Crystal, Symmetry, System, Method, Remark, Result, measured
trigonal BaTiTa2O8, "P-3m1, No. 164", -, HSE06, -, calculated smallest direct gap 4.719 eV, -
Hf2ZrTaTi8, C2/m, -, OFR2, -, density of states within about 0.4 eV of the Fermi level 1.142 states/eV per atom, -
tetragonal GaAl5P6, "P-4m2, No. 115", under 1 GPa pressure, r2SCAN, -, change in volume -1.075 %, -
KAsS2, P-3m1, -, HISS, -, volume 22.7 Å³/atom, -
tetragonal Na2LiInI4, "I4/mmm, No. 139", -, WC, -, mean electron effective mass 0.22 m_e, -
rock-salt SrO, "Fm-3m, No. 225", uniaxially strained by +1% along [110], LDA, -, calculated band gap 3.05 eV, unstrained SrO (Fm-3m): band gap 6.0 eV
Hf2CN, P63/mmc, -, r2SCAN, -, phonon-limited resistivity at 300 K 36.0 μΩ cm, -
tetragonal CoRu2Cu, "P4/mmm, No. 123", -, r2SCAN+rVV10, -, volume 12.3 Å³/atom, -
cubic WIrGe, "F-43m, No. 216", -, PBEsol, -, formation energy 0.04 eV/atom, -
monoclinic K2NaSc3Se6, "Cm, No. 8", -, MACE-MPA-0+D3(BJ) (machine-learned potential), -, shear modulus (Hill average) 26.12 GPa; Young's modulus (Hill average) 65.60 GPa; highest zone-centre vibration of the computed cell 279.6 cm⁻¹; energy of mixing from KScSe2 and NaScSe2 in the R3m structure 12.15 meV/atom; Poisson's ratio (Hill average) 0.256; longitudinal speed of sound in a polycrystal 4.480 km/s, -
Ta5Rh, P4/mmm, -2% biaxial strain in the (001) plane, PBEsol, -, volume 16.7 Å³/atom, -
Rb2NaCdF6, Fm-3m, -, HSE06, -, lowest optical phonon at the zone centre (negative if imaginary) -92.76 cm⁻¹, -
Cu3AsS4, P-43m, -1% uniaxial strain along [110], PET-OMat-S (machine-learned potential), -, volume 18.6 Å³/atom, unstrained Cu3AsS4 (Pmn21): volume 18.46 Å³/atom (diffraction)
tetragonal Cu5ZnSe, "P4/mmm, No. 123", at the lattice parameters of Ni5ZnSe, AM05, -, density of states within about 0.2 eV of the Fermi level 0.260 states/eV per atom, -
cubic Mg3SnO, "Pm-3m, No. 221", -, PET-OMAD-S (machine-learned potential), -, volume 16.3 Å³/atom, -
cubic Fr2KYI6, "Fm-3m, No. 225", -, PET-MAD-S 1.6 (machine-learned potential), -, formation energy -1.86 eV/atom, -
tetragonal MgTlP, "P4/nmm, No. 129", -, LDA, doubtful: it relaxed to a cell whose proportions differ from the given one's by over 8%, volume 21.9 Å³/atom, -
hexagonal MgZr3, "P-6m2, No. 187", -, MS-PBEl, -, formation energy 0.05 eV/atom, -
MgTaRh2, Fm-3m, -, r2SCAN, -, density 11.18 g/cm³; mean distance to the nearest neighbour 2.707 Å; lattice constant a 6.250 Å; mean distance from the Rh site to its 8 nearest neighbours 2.707 Å, -
rhombohedral PbWF6, "R-3, No. 148", -, PBEsol, without LO-TO splitting, highest zone-center phonon frequency 554 cm-1, -
tetragonal CdZn2S3, "I-4m2, No. 119", +3% isotropic strain within the (001) plane, DSH, -, calculated band gap 3.12 eV, -
orthorhombic BeZnTe2, "Pmn21, No. 31", uniaxially strained by -2.4% along [001], r2SCAN0, -, calculated band gap 3.38 eV, -
orthorhombic Mg3SeO2, "Cmc21, No. 36", -, mBJ, -, hole mass (harmonic mean over directions) 2.309 m_e, -
tetragonal Hf2Ta2C3, "I4/mmm, No. 139", -, PBEsol, -, elastic constant C33 513.7 GPa; elastic constant C44 140.0 GPa; Poisson's ratio (Hill average) 0.263; longitudinal speed of sound in a polycrystal 5.657 km/s; transverse speed of sound in a polycrystal 3.208 km/s; elastic Debye temperature 452.0 K, -